DFT results

1. KTbTl$_{4}$Pb$_{2}$ (I4/mmm, No. 139): r2SCAN meta-GGA (remark: 4f moments left out) net magnetic moment μ 0.0 μ_B/atom
2. RbAgTa$_{2}$O$_{6}$ (Fm-3m, No. 225): r2SCAN meta-GGA optical dielectric constant 5.46, lowest optical phonon frequency -74 cm⁻¹, wavenumber of the highest vibrational mode at the Brillouin zone center with TO–LO splitting 921 cm⁻¹
3. CsGaO$_{2}$ (Cmmm, No. 65): r2SCAN meta-GGA volume 21 Å³ per atom
4. Ba$_{2}$BiTaO$_{6}$ (C2/m, No. 12): r2SCAN meta-GGA effective hole mass m$_{h}$* along the direction of largest mass 0.49 mₑ, VB1–VB2 splitting at the VBM 1.69 eV, smallest splitting between the lowest and next conduction bands near the conduction band minimum 0.28 eV, minimum splitting between the top two valence bands near the VBM 1.44 eV, abs(E$_{c}$↑ − E$_{c}$↓) 0.00 eV, splitting between the spin-up and spin-down valence band maxima 0.00 eV
5. YbB2S4 (I422), temperature: 300: Boltzmann equation in PET-OMat, on a structure that the potential relaxed and DFT didn't wave-like tunneling fraction of κ$_{L}$ at 300 K from the Boltzmann transport equation with a machine learning potential 3 %, Γ$_{4ph}$/Γ$_{total}$ of heat-carrying modes (300 K, BTE, ML potential) 5 %, thermal-conductivity-weighted median phonon mean free path at 300 K from the BTE with a machine-learning interatomic potential 23.0 nm
6. Ta$_{2}$Te$_{3}$ (C2/m, No. 12): rev-vdW-DF2 volume 26 Å³ per atom [expt.: volume = 25.83 Å³/atom (diffraction)]
7. Ca$_{3}$SbP (Pnma, No. 62): HSE06 hybrid DFT volume 31 Å³ per atom
8. PtGaSe (P2$_{1}$/c, No. 14): r2SCAN meta-GGA mass density 10.14 g/cm^3, energy above the convex hull of competing phases 2 meV per atom